Simulation summary

NiO (nickelous oxide) [No. 166], under biaxial strain of +3% in the (0001) plane, other dimensions fixed; DFT-PBE; net magnetic moment 0.00 μB/atom
In3GaN2As2 [P-4m2], -2% biaxial strain in the (100) plane; MACE-MPA-0 (machine-learned potential); volume 20.2 Å³/atom
spinel LiTi2O4 [Fd-3m], -0.75% biaxial strain in the (001) plane; DFT-PBEsol; density of states within about 0.4 eV of the Fermi level 0.335 states/eV per atom; energy relative to the unstrained cell 0.896 meV/atom; mean in-plane stress, positive in tension -1.582 GPa
ZnGePAs [No. 24], uniaxial strain ∥ [010]: -1%; rev-vdW-DF2; calculated band gap 0.41 eV
Zr4CN3 [No. 166]; SevenNet-0 (machine-learned potential); formation energy -1.52 eV/atom
NaCl-type scandium monosulphide; DFT-PBE; density of states within about 0.2 eV of the Fermi level 0.546 states/eV per atom; mean Fermi velocity 7.124 10⁵ m/s; Drude plasma energy (mean over directions) 6.538 eV; resistivity times mean free path, ρλ (mean over directions) 8.598 10⁻¹⁶ Ω m²
Al16Ni6CoLa6 [No. 225]; DFT-PBE; volume 17.8 Å³/atom
LuScTa2O8 [P2], -0.8% biaxial strain in the (001) plane; MACE-MPA-0 (machine-learned potential); energy relative to the unstrained cell 1.334 meV/atom; mean in-plane stress, positive in tension -2.189 GPa
ThMn12-type TiBe12; MS2 (remark: doubtful: it includes the strain energy of another functional's geometry); formation energy -0.13 eV/atom
Pb6SeTe5 [No. 12]; PET-OMAD-S (machine-learned potential) (remark: without LO-TO splitting); highest zone-center phonon frequency 116 cm-1
In2PAs [No. 115], (001) in-plane biaxial strain of +0.75%; DFT-PBEsol; lattice constant a 4.255 Å; lattice constant c 5.919 Å; density 5.199 g/cm³; mean distance to the nearest neighbour 2.578 Å; shortest distance from P to its first shell of neighbours 2.564 Å; longest distance from P to its first shell of neighbours 2.564 Å
LiTaO3 (lithium metatantalate) [No. 127]; DFT-PBEsol; volume 11.3 Å³/atom; vs expt.: LiTaO3 (R3c): volume 10.56 Å³/atom (diffraction)
MnAgF4 [No. 215]; MACE-MPA-0 (machine-learned potential); volume 18.4 Å³/atom
K2Te (dipotassium telluride) [No. 225], [001]–[110] shear strain: +6.75%; WC (remark: doubtful); hole mass (harmonic mean over directions) 2.195 m_e
B4N3P [No. 187]; SevenNet-l3i5+D3(BJ) (machine-learned potential) (remark: doubtful: it relaxed to a cell whose proportions differ from the given one's by over 8%; without LO-TO splitting); highest zone-center phonon frequency 1809 cm-1
KCsTe [No. 216]; r2SCAN+D4; shear modulus (Hill average) 3.99 GPa; Young's modulus (Hill average) 10.85 GPa; elastic constant C11 19.87 GPa; elastic constant C12 9.17 GPa; elastic constant C44 3.28 GPa
FeInRb2F6 [No. 225]; PBE+U; net magnetic moment 0.00 μB/atom
LaTiO3 (lanthanum titanium trioxide) [No. 164]; DFT-PBE; net magnetic moment 0.20 μB/atom; vs expt.: LaTiO3 (phase not stated): saturation moment per atom 0.0014 μB (4.2 K, weak ferromagnet)
GaAgSSe [No. 160]; r2SCAN+D3(BJ); density 5.914 g/cm³; mean distance to the nearest neighbour 2.502 Å; lattice constant a 3.551 Å; lattice constant c 44.52 Å; mean distance from the Ag site to its 4 nearest neighbours 2.615 Å
SbBP2 [No. 156]; PBE+D2; density of states within about 0.4 eV of the Fermi level 0.220 states/eV per atom
LiMgPdAu [F-43m]; DFT (r2SCAN); volume 16.0 Å³/atom
Mn2CrS3 [No. 12]; DFT (r2SCAN) (remark: doubtful: it includes the strain energy of another functional's geometry); formation energy -0.85 eV/atom
Zr3S4Se2, sheet; DFT-PBE; electron affinity 5.20 eV
Cd2Mg2SeTe3 [No. 42], (001) in-plane biaxial strain of +1.6%; DFT-PBEsol (remark: doubtful); static dielectric constant 9.6
NiTe (nickel monotelluride) [No. 166]; DFT (LDA); density of states within about 0.2 eV of the Fermi level 0.585 states/eV per atom; mean Fermi velocity 5.861 10⁵ m/s
Ga5YN6 [No. 164]; DFT (r2SCAN); hole mass (harmonic mean over directions) 0.975 m_e
TaNbW2 [F-43m]; SevenNet-0 (machine-learned potential) (remark: without LO-TO splitting); highest zone-center phonon frequency 162 cm-1
TiSiO4 (titanium orthosilicate) [No. 65], lattice parameters set to SnSiO4 values; PBEsol+U; hole mass (harmonic mean over directions) 1.649 m_e
3C-germanium carbide, (110) in-plane biaxial strain of -1.5%; DFT-PBEsol; mean electron effective mass 0.32 m_e
CoPS4, sheet; DFT-PBEsol; electron affinity 4.93 eV
SrMnO3 (strontium manganese trioxide) [No. 140]; DFT-PBEsol; lattice constant a 5.336 Å; lattice constant c 7.550 Å; density 5.888 g/cm³; mean distance to the nearest neighbour 2.038 Å
Na3ClI2 [No. 164], under biaxial strain of +3% in the (0001) plane, other dimensions fixed; DFT (LDA); calculated band gap 2.95 eV